ordered InTe0.5Se0.5 in Cm, [001]–[010] shear strain: +1.12% by SevenNet-l3i5+D3(BJ) (machine-learned potential) -> energy relative to the unstrained cell 0.174 meV/atom, shear stress 0.154 GPa
NiFe2NO in I4mm, under biaxial strain of -0.8% in the (100) plane by SevenNet-0 (machine-learned potential) -> energy relative to the unstrained cell 2.462 meV/atom, mean in-plane stress, positive in tension -5.107 GPa
zirconium carbide Zr3C in P6_322, lattice parameters set to Zr3O values by LDA -> density of states within about 0.2 eV of the Fermi level 0.999 states/eV per atom
eskolaite (Cr2O3), under biaxial strain of +2% in the (10-10) plane by PBEsol -> volume 9.5 Å³ per atom [measured: unstrained Cr2O3 (R-3c): volume 9.64 Å³/atom (diffraction)]